Computed values

Within DFT (PBEsol), orthorhombic InGaAlN$_{3}$ in No. 44 is found to have an enthalpy of formation of -0.66 eV per atom.
Within PBE+D3, rhombohedral InGa$_{4}$As$_{5}$ in No. 160 is found to have an enthalpy of formation of -0.31 eV per atom.
Within DFT-LDA, SiTi in I-4m2 is found to have an enthalpy of formation of -0.35 eV per atom. When SiTi (Pnma) is measured, the formation enthalpy is -39.2 kcal/mol (298 K).
Within optB86b-vdW, rocksalt YAs (remark: doubtful: it includes the strain energy of another functional's geometry) is found to have an enthalpy of formation of -1.61 eV per atom. When YAs (Fm-3m) is measured, the formation enthalpy is -324 kJ/mol (298 K, thermochemical tables).
orthorhombic AlGaNAs in No. 25 was studied in DFT (PBE), where its enthalpy of formation equals -0.33 eV per atom.
Within DFT (PBE), magnesiocoulsonite (MgV$_{2}$O$_{4}$) (remark: not the ground state) is found to have an enthalpy of formation of -2.42 eV per atom.
Within DFT-LDA, cubic ScAg$_{3}$C in No. 221 is found to have an enthalpy of formation of 0.55 eV per atom.
Within WC, cubic NiAuCuAl in No. 216 (remark: doubtful: it includes the strain energy of another functional's geometry) is found to have an enthalpy of formation of -0.23 eV per atom.
trigonal Nb$_{2}$PtS$_{2}$Se$_{4}$ in No. 156 was studied in DFT-LDA (remark: doubtful: it includes the strain energy of another functional's geometry), where its enthalpy of formation equals -0.79 eV per atom.
Within PBE+D3(BJ), Lu2Bi2AsCl in P3m1 is found to have an enthalpy of formation of -0.65 eV per atom.
Within DFT (PBEsol), tetragonal ZrAgSi$_{2}$ in No. 129 is found to have an enthalpy of formation of -0.46 eV per atom.
Within PET-OMat-S (machine-learned potential), tetragonal RuVNi$_{2}$Si$_{8}$ in No. 123 is found to have an enthalpy of formation of -0.24 eV per atom.
Within LAK, B2 ZrRu is found to have an enthalpy of formation of -0.77 eV per atom. Experiment gives it a formation enthalpy of -137 kJ/mol (calorimetry).
Within SCAN, monoclinic IrPt$_{3}$Si$_{4}$ in No. 6 (remark: doubtful: it includes the strain energy of another functional's geometry) is found to have an enthalpy of formation of -0.84 eV per atom.
Within DFT-LDA, SnGe3 in Cmcm is found to have an enthalpy of formation of 0.03 eV per atom.
Within MACE-MPA-0 (machine-learned potential), tetragonal SrPd$_{2}$Ge$_{2}$ in No. 139 is found to have an enthalpy of formation of -0.72 eV per atom.